Simulation summary

orthorhombic InGaSe$_2$ (No. 23), +3.6% biaxial strain in the (001) plane; HSE06 hybrid DFT; calculated band-gap energy 0.69 eV
cubic AuMnSi (No. 216); r2SCAN meta-GGA; magnetization M 1.36 μB/atom
hexagonal Mn$_5$Sn$_3$ (No. 193); AM05; N(E) within ~0.4 eV of E$_F$ 0.703 states/eV per atom; spin polarization near E$_F$ -39.97 %; largest atomic spin magnetic moment 3.362 μ_B
tetragonal La$_2$MnCoPb$_2$ (No. 115); LDA (VWN); electronic density of states at the Fermi level N(E$_F$) 1.143 states/eV per atom; spin polarization near E$_F$ -7.31 %; largest atomic spin magnetic moment 3.303 μ_B
monoclinic HfPtS$_4$ (No. 12); DFT-LDA; CBM effective mass 0.38 m0
rhombohedral In$_2$Ga$_3$N$_5$ (No. 160), -1.2% biaxial strain in the (0001) plane; SevenNet-0+D3(BJ) (machine-learned potential); strain-induced change in total energy 3.723 meV/atom; mean biaxial stress (tension positive) -3.845 GPa
Hf4CN3 (I4/mmm), at 8 GPa; BLYP; N(E) within ~0.2 eV of E$_F$ 0.249 states/eV per atom
monoclinic MgZn$_4$O$_5$ (No. 12), -1% biaxial strain in the (001) plane; DFT (PBEsol); strain-induced change in total energy 1.738 meV/atom; mean biaxial stress (tension positive) -2.924 GPa
orthorhombic CoNiGeSi (No. 25); PET-OMat-S (machine-learned potential) (remark: doubtful: it relaxed to a cell whose proportions differ from the given one's by over 8%); bulk modulus K 164 GPa
L10 MnGa; r2SCAN meta-GGA (remark: doubtful: it includes the strain energy of another functional's geometry); ΔE$_f$ -0.21 eV atom⁻¹
tetragonal VNbO$_4$ (No. 119), +0.5% biaxial strain in the (100) plane; MACE-MPA-0 (machine-learned potential); cell volume per atom 13.0 A^3/atom
GeSiO4 (P-421m), +2.4% biaxial strain in the (100) plane; HSE06@PBE; calculated band-gap energy 4.38 eV
tetragonal PdAgCu$_2$ (No. 123), on the lattice of AuAgCu2; DFT (PBE) (remark: doubtful: it relaxed to a cell whose proportions differ from the given one's by over 8%); N(E) within ~0.2 eV of E$_F$ 0.266 states/eV per atom; average band velocity magnitude at E$_F$ 8.529 10⁵ m/s
trigonal Ga$_3$N$_2$As (No. 156), -1% biaxial strain in the (0001) plane; r2SCAN meta-GGA; cell volume per atom 14.5 A^3/atom
GeBi$_2$S$_2$Te$_2$, freestanding sheet, +0.8% uniaxial strain in its plane, at right angles to a shortest lattice vector; HSE06 hybrid DFT; calculated band-gap energy 1.23 eV
antifluorite Mg2Sn (Fm-3m); DFT (PBEsol) (remark: without LO-TO splitting); highest optical phonon frequency at Γ 217 1/cm [measured: highest zone-centre phonon = 221 cm⁻¹ (antifluorite, ceramic, 300 K, Raman spectroscopy)]